PBE gives monoclinic NbSe$_{3}$ (niobium selenide) in P2$_{1}$/m an a-axis lattice constant of 10.830 angstrom, a length of lattice vector b of 3.508 angstrom, a unit cell dimension c of 16.081 angstrom and an angle between the a and c axes of 111.13 °.
LAK gives Co2TiSi in Fm-3m a cell volume per atom of 12 Å3/atom.
Experiment gives CsSbS2 (P21/c) a = 7.715, c = 7.059 Å (structure determination, on the paper's own axes). revPBE+D3 predicts that monoclinic CsSbS$_{2}$ in P2$_{1}$/c has an a-axis lattice constant of 7.573 angstrom, a length of lattice vector b of 9.747 angstrom, a unit cell dimension c of 7.167 angstrom and an angle between the a and c axes of 102.72 °.
PBE0 predicts that monoclinic LiYbW$_{2}$O$_{8}$ (lithium ytterbium tungsten oxide) in P2/c has a calculated E$_{gap}$ of 5.3 eV.
revTPSS predicts that hexagonal K$_{2}$ReH$_{9}$ (potassium rhenium hydride) in P$\bar{6}$2m has a formation enthalpy of -0.2 eV/atom.
PBEsol predicts that orthorhombic EuGa$_{2}$Se$_{4}$ (europium gallium selenide) in Fddd has a magnetization M of 0.0 Bohr magnetons per atom.
When PtS (P42/mmc) is measured, a = 3.48, c = 6.11 Å (tetragonal, X-ray diffraction). rVV10 predicts that tetragonal PtS has an a-axis lattice constant of 3.541 angstrom and a unit cell dimension c of 6.217 angstrom.
When Si2ON2 (Cmc21) is measured, the volume is 11.82 Å³/atom (diffraction). PBE+D3 gives orthorhombic Si$_{2}$ON$_{2}$ in Cmc2$_{1}$ a cell volume per atom of 12 Å3/atom.
Measurements on Rb2CO3 (P21/c) find a formation enthalpy of -1136 kJ/mol (298 K). PET-OMATPES (a learned potential that was trained on r2SCAN), at its own relaxed structure and not DFT's predicts that monoclinic Rb$_{2}$CO$_{3}$ in P2$_{1}$/c has a formation enthalpy of -1.9 eV/atom.
Measurements on LiTaO3 (R3c) find a formation enthalpy of -1416 kJ/mol (rhombohedral, powder, 298 K, oxide melt solution calorimetry with thermochemical cycle). revPBE+D3 gives LiNbO3-type LiTaO$_{3}$ a formation enthalpy of -2.7 eV/atom.
PBEsol gives orthorhombic TmAu$_{3}$ intermetallic in Pmmn a formation enthalpy of -0.8 eV/atom.
When SnO2 (P42/mnm) is measured, the bulk modulus is 203 GPa (polycrystal, 293 K, adiabatic). PBEsol, Reuss's bound at 300 K, on the crystal relaxed again in that predicts that rutile SnO2 in P42/mnm has an incompressibility of 180 GPa.
HSE06 predicts that triclinic CuWO$_{4}$ (on the r2SCAN structure) has a calculated minimum direct energy gap of 3.59 eV.
Experiment gives AgCl (Fm-3m) a shear modulus of 7.1 GPa, a Young's modulus of 20 GPa, a Poisson's ratio of 0.414 (isotropic average of measured elastic constants), a C11 of 59.6 GPa (cubic, single crystal, 298 K) and a C12 of 36.2 GPa (NaCl type, single crystal, 298 K). rVV10 predicts that rock-salt AgCl has a G (polycrystalline average) of 8.58 GPa, an E$_{iso}$ of 24.4 GPa, a Poisson's ratio of a randomly oriented polycrystal of 0.420, an elastic tensor component C$_{11}$ of 72.4 GPa, an elastic tensor component C$_{12}$ of 40.2 GPa and an elastic tensor component C$_{13}$ of 40.2 GPa.
As measured, AgBr (Fm-3m) has a C44 of 7.2 GPa (300 K). MS2 gives rock-salt AgBr in Fm-3m an elastic tensor component C$_{33}$ of 64.1 GPa, an elastic tensor component C$_{44}$ of 6.3 GPa and an elastic tensor component C$_{66}$ of 6.3 GPa.
HSE06+D3 gives tetragonal TbVO$_{4}$ (terbium vanadium oxide) in I4$_{1}$/amd (remark: 4f levels left out) a calculated E$_{gap}$ of 4.6 eV.
HSE06 with spin-orbit coupling predicts that Cd4P2I3 in Pbca (on the r2SCAN+rVV10 structure) has a calculated minimum direct energy gap of 2.35 eV.
In experiments on WCl6 (R-3), a = 6.088, c = 16.68 Å (α). r2SCAN+rVV10 predicts that alpha-WCl$_{6}$ has an a-axis lattice constant of 6.054 angstrom and a unit cell dimension c of 16.627 angstrom.
In experiments on BiOCl (P4/nmm), the formation enthalpy is -365.3 kJ/mol (E0_1 type, 298 K). rev-vdW-DF2 predicts that tetragonal BiOCl has a formation enthalpy of -1.4 eV/atom.
As measured, LiNbO3 (R3c) has a band gap of 4.0 eV (trigonal). r2SCAN with independent particles and r2SCAN's gap, where absorption reaches 1 per μm predicts that ferroelectric LiNbO$_{3}$ in R3c (on the r2SCAN structure) (remark: by direct transitions alone, 0.08 eV above the indirect gap) has a calculated optical band gap of 4.08 eV.
G₀W₀@PBE predicts that Rb3Nb2AsSe11 in Cc (on the r2SCAN+rVV10 structure) has a calculated minimum direct energy gap of 2.21 eV.
In the lab, AlBr3 (P21/c) shows a formation enthalpy of -526.2 kJ/mol (298 K). r²SCAN gives monoclinic AlBr$_{3}$ (aluminum bromide) in P2$_{1}$/c a formation enthalpy of -1.3 eV/atom.
In experiments on MnB (Pnma), the volume is 8.58 Å³/atom (diffraction). revPBE+D3 gives FeB-type MnB in Pnma a cell volume per atom of 8 Å3/atom.
r2SCAN0 predicts that δ-NaAsSe$_{2}$ has a formation enthalpy of -0.7 eV/atom.
r2SCAN0 predicts that vacancy-ordered double perovskite Rb2SnBr6 in Fm-3m (on the r2SCAN+rVV10 structure) has a calculated minimum direct energy gap of 3.17 eV.
revPBE gives chalcopyrite-type ZnSnP$_{2}$ a maximum phonon frequency at Γ with the non-analytical term correction of 335 1/cm.
B3LYP predicts that orthorhombic YNiGe$_{3}$ (yttrium nickel germanide) in Cmmm has a cell volume per atom of 19 Å3/atom.
In the lab, Zr5Sn3 (P63/mcm) shows a formation enthalpy of -569.6 kJ/mol, or -0.7379 eV/atom (direct synthesis calorimetry). LAK gives Zr5Sn3 in P63/mcm a formation enthalpy of -0.5 eV/atom.
BEEF-vdW predicts that scheelite-type BaWO$_{4}$ has a cell volume per atom of 18 Å3/atom.
Experimentally, GdSi (Pnma) has a = 7.973, b = 3.858, c = 5.753 Å (diffraction, on the paper's own axes). PBEsol predicts that orthorhombic GdSi (gadolinium silicide) in Pnma has an a-axis lattice constant of 7.914 angstrom, a length of lattice vector b of 3.826 angstrom and a unit cell dimension c of 5.695 angstrom.
B3LYP gives wolframite-type InTaO$_{4}$ a G (polycrystalline average) of 75.0 GPa, an E$_{iso}$ of 198 GPa, a Poisson's ratio of a randomly oriented polycrystal of 0.319, an elastic tensor component C$_{11}$ of 263 GPa, an elastic tensor component C$_{12}$ of 145 GPa and an elastic tensor component C$_{13}$ of 148 GPa.
MS2 gives InAlP2 in I-42d an a-axis lattice constant of 5.683 angstrom and a unit cell dimension c of 11.304 angstrom.